DFT results

## Hf2 S4 Se2 Sn1 (space group No. 8)
HSE06+D3 results
calculated lowest direct band-gap energy E_dir: 2.105 eV

## Br4 Cl2 Cs2 Po1 (1 0 1) (space group No. 139), film thickness 18.8 Å
HISS+SOC results
calculated lowest direct band-gap energy E_dir: 2.951 eV

## As1 Ga1 In4 P4 (1 0 0) (space group No. 44), film thickness 6.2 Å
HSE06 results
calculated lowest direct band-gap energy E_dir: 1.460 eV

## Be2 Te3 Zn1 (space group No. 9)
mBEEF results
calculated lowest direct band-gap energy E_dir: 2.772 eV

## Zr2Se3Te (space group Cm)
TASK results
calculated lowest direct band-gap energy E_dir: 0.577 eV

## GeI2 (space group R-3m)
HSE06 results
calculated lowest direct band-gap energy E_dir: 2.618 eV
hole effective mass (harmonic mean over directions): 1.461 mₑ
observed: GeI2 (P-3m1): band gap 2.59 eV (optical measurement)

## Bi2 S4 Sb4 Te5 (space group No. 8)
HSE06+D3(BJ) results
calculated lowest direct band-gap energy E_dir: 0.391 eV
hole effective mass (harmonic mean over directions): 0.182 mₑ

## Mg1 O6 Si2 Sn1 (space group No. 146), two-dimensional (2D) nanosheet, 3L
HSE06+D3 results
calculated lowest direct band-gap energy E_dir: 2.744 eV

## Mg2 Te3 Zn1 (0 1 0) (space group No. 9), film thickness 13.4 Å
HSE06 results
calculated lowest direct band-gap energy E_dir: 3.006 eV

## Al3 As2 Sb1 (space group No. 186)
HSE06 results
calculated lowest direct band-gap energy E_dir: 1.404 eV

## Lu2 S2 Te1 (0 1 0) (space group No. 71), film thickness 7.8 Å
HISS results
calculated lowest direct band-gap energy E_dir: 3.129 eV

## Hf2 N2 O1 (1 0 0) (space group No. 12), film thickness 17.7 Å
HSEsol results
calculated lowest direct band-gap energy E_dir: 3.167 eV